Calculated properties

Crystal & Space group & Case & Method & Result & observed \\
\hline
Ru$_2$Co$_3$Ni & Pm & - & DFT (PBEsol) & magnetization M 0.72 μ_B/atom & - \\
RbBeAs & P6$_3$/mmc & on the lattice of RbBeP & RS-DDH & computed bandgap 1.30 eV & - \\
CdS & P3m1 & - & DFT (PBEsol) & volume 24.7 A^3/atom & CdS (F-43m): volume = 24.81 Å³/atom (diffraction) \\
CsKVF$_2$Br$_4$ & I$\bar{4}$m2 & - & SevenNet-0 (machine-learned potential) & volume 32.0 A^3/atom & - \\